[LAK] ordered Cd0.5Hg0.5S [No. 160], (11-20) facet, 8.3 Å thick film: IP = 6.10 eV
[optB88-vdW] Ti3MoN2 [No. 44]: average DOS within approximately ±0.2 eV of the Fermi level = 0.721 states/eV per atom
[r2SCAN] CoAl7 [No. 10], (110) facet, 12.1 Å thick film (remark: doubtful): average DOS within approximately ±0.2 eV of the Fermi level = 0.447 states/eV per atom
[r2SCAN] Ni3Al5 [No. 12] (remark: doubtful: it includes the strain energy of another functional's geometry): formation energy per atom = -0.33 eV atom⁻¹
[PBEsol] manganese distannide (MnSn2) [No. 140], (101) facet, 10.3 Å thick film: vacuum work function = 4.35 eV
[r2SCAN] bct indium: volume = 26.3 Å³/atom; vs experiment: volume = 26.14 Å³/atom (diffraction)
[RPBE] Sc2PCl2I, two-dimensional crystal: EA = 3.60 eV
[r2SCAN+D3(BJ)] InGa3N4 [Cm], (010) surface, 6.5 Å film: IP = 5.86 eV
[PBE] MgSnAs2 [No. 160], (11-20) facet, 8.6 Å thick film: calculated lowest direct band-gap energy E_dir = 0.563 eV
[r2SCAN] CoCu4, (100) thin film, ~7 Å thick ({211} of the parent cubic lattice), outermost Cu replaced by Ag: net spin moment = 0.38 μ_B/atom
[SevenNet-l3i5+D3(BJ) (machine-learned potential)] ordered Sn0.5Si0.5O2 [No. 20], neutral vacancy on the O sublattice (site 2 of 2), 24-atom cell, chemical potentials of the pure elements: formation energy E_f = 3.78 eV
[PBE+D3(BJ)] H2ZnO2 [P-3m1], sheet, 4 layers: EA = 1.48 eV
[PBEsol] Si4N4SeO [No. 8], neutral vacancy on the N sublattice (site 2 of 2), 30-atom host supercell: net spin magnetisation per cell = 0.999 Bohr magnetons, highest spin magnetic moment among all atomic sites = 0.150 Bohr magnetons
[r2SCAN] Cu2CdTiS4 [No. 121], (100) facet, 10.9 Å thick film: IP = 6.46 eV
[PET-MAD-S 1.6 (machine-learned potential)] W3Mo2Si10 [C2/m], neutral Si vacancy (next to 1 Mo, 5 Si and 4 W), 30-atom cell, from the pure elements: formation energy E_f = 1.83 eV
[rev-vdW-DF2] brucite-type H2FeO2, two-dimensional crystal, 1-layer-thick film: vacuum work function = 2.05 eV